rVV10 gives Sn3ZrTe8 (R-3m, rhombohedral) a calculated bandgap of 0.00 eV. DD-RSH-CAM gives chalcopyrite CdGeP2 (under uniaxial strain of -1.5% in the [001] direction, other dimensions fixed) a calculated bandgap of 1.74 eV. Experiment gives unstrained CdGeP2 (I-42d) a band gap of 1.8 eV. PBE0 gives zircon-type GdAsO4 a calculated bandgap of 6.83 eV. HSE06 gives Ir2PdGa3 (P4/mmm) (+1.5% shear strain between [100] and [001]) a calculated bandgap of 0.00 eV. evGW@r2SCAN gives PdO2F2 (P-1, triclinic) a calculated bandgap of 3.08 eV. HSE06 predicts that InKCs2Br4 (P2/m, monoclinic) has a calculated bandgap of 3.78 eV. rev-vdW-DF2 gives NbTaHf2C4 (I4/mmm, tetragonal) a calculated bandgap of 0.00 eV. r2SCAN+SOC predicts that ZnPd2MgBa (I-4m2, tetragonal) has a calculated bandgap of 0.00 eV.